DFT results

rev-vdW-DF2 predicts that ReWSe4 [P-3m1] has a mean atomic volume of 20.3 Å3/atom.
r2SCAN+D3(BJ) gives SeTe2 [R3m, No. 160] (under 1.5 GPa) a mean atomic volume of 29.4 Å3/atom.
DFT (LDA) gives BeFe2Si [P4/mmm, No. 123] a mean atomic volume of 9.3 Å3/atom.
DFT-HSE06 predicts that AmP [Fm-3m] has a mean atomic volume of 24.4 Å3/atom. Experiment gives it a volume of 23.29 Å³/atom (diffraction).